Calculated properties

Compound & Space group & Theory & Energy of formation [eV per atom] & observed \\
\hline
MgCr2O4 & Fd-3m & r2SCAN & -2.64 & formation enthalpy -1778 kJ/mol, or -2.632 eV/atom (298 K, Kubaschewski's thermochemical tables) \\